Simulation summary

## BeTa (Cmcm), (111)-oriented surface
DFT (r2SCAN) results
surface energy per unit area: 2.95 J m⁻²

## Cd2CaP2 (P-3m1)
hybrid DFT (HSE06) results
volume: 22.5 Å³/atom
lab value: volume 22.28 Å³/atom (diffraction)

## Th31Yb (Pm-3m)
DFT (PBEsol) results
bulk modulus K: 60 GPa

## SrGeO3 (Pm-3m)
an optimally tuned hybrid (PBE-based) results
tuned SR EXX fraction: 26.8 %
spread Ω of the Wannier function used in the optimal tuning: 1.08 Å²

## Sn3Zr5C (P6_3/mcm), (11-22)-oriented surface
DFT (r2SCAN) results
electron work function: 3.72 eV

## Mg6SiO8 (Fm-3m)
NEVPT2 results
Ni²⁺ ³A_2 → ³T_2 transition energy: 1.156 eV
Ni²⁺ ³A_2 → ³T_1(F) transition energy: 1.96 eV
Ni²⁺ ³A_2 → ³T_1(P) transition energy: 3.51 eV

## double perovskite Ca3TeO6
DFT (r2SCAN) results
net magnetization: 0.00 Bohr magnetons per atom

## ZnSc2N (Cmcm)
DFT (PBEsol) results
volume: 14.7 Å³/atom

## Cu2ZnSiTeS3 (Cm)
the study of doping limits (r2SCAN, against HSE06's band edges) results
p-type dopability limit above the valence band edge: 0.05 eV
n-type Fermi-level pinning position below the conduction band edge: 1.20 eV

## PtGeS (Pca2_1)
hybrid DFT (HSE06) results
volume: 16.9 Å³/atom

## Sr3Ga3SbSi2O14 (P321), interstitial Na
the study of a defect (r2SCAN, against HSE06's band edges, with one trapped carrier's self-interaction removed) results
defect formation energy at mid-gap under the most favorable growth conditions: 0.59 eV
formation energy of the interstitial with the Fermi level at midgap, referenced to the pure element: -0.91 eV

## AlSr3Sb3 (Cmce)
DFT-LDA results
net magnetization: 0.00 Bohr magnetons per atom

## Au5V (Cmmm)
DFT (r2SCAN) results
theoretical density: 16.64 g cm⁻³
energy above the convex hull of competing phases: 39 meV atom⁻¹
atomisation energy per atom: 3.68 eV per atom
N(EF): 0.36 per eV per atom

## InSiS3 (P-31m), (0001)-oriented surface
r2SCAN+rVV10 results
ionization potential (IP): 6.54 eV

## Al2SeO6 (Pnnm)
hybrid DFT (HSE06) results
computed minimum direct energy gap: 4.86 eV
bandgap calculated with spin–orbit coupling (SOC): 4.86 eV

## double perovskite TaScSr2O6 (P2_1/c)
DFT (r2SCAN) results
theoretical density: 6.30 g cm⁻³
energy above the convex hull of competing phases: -76 meV atom⁻¹
atomisation energy per atom: 6.76 eV per atom